| compound | symmetry | method | cell volume per atom [Å³/atom] | measured |
|---|---|---|---|---|
| tripotassium vanadate | P2_1/m | DFT (r2SCAN) | 18.1 | K3VO4 (I-42m): volume 17.82 Å³/atom (diffraction) |
| lithium strontium antimonide (LiSrSb) | Pnma | HSEsol | 26.6 | volume 27.29 Å³/atom (diffraction) |